Calculated properties

## Pt-Cu-Al compound PtCu2Al in R3m
optB88-vdW results
density of states within about 0.2 eV of the Fermi level: 0.247 states/eV per atom

## LaPbAlNbO6 in F-43m, +2% isotropic strain within the (111) plane
rSCAN results
density of states within about 0.2 eV of the Fermi level: 0.486 states/eV per atom

## α-nickel sulphide, at the lattice parameters of NiAs
r2SCAN+rVV10 results
density of states within about 0.2 eV of the Fermi level: 0.803 states/eV per atom
mean Fermi velocity: 3.515 10⁵ m/s
spin polarisation near the Fermi level: -14.72 %
largest spin moment on one atom: 0.630 μB
expt.: unstrained NiS (P63/mmc): ordered moment 1.45 μB (powder, for Ni, 4.2 K, neutron diffraction)

## ruthenium cobalt nickel silicide RuCoNiSi6 in P3m1, (0001) biaxial strain, ε_∥ = +1.5%, ε_⊥ = 0
r2SCAN+rVV10 results
density of states within about 0.2 eV of the Fermi level: 0.307 states/eV per atom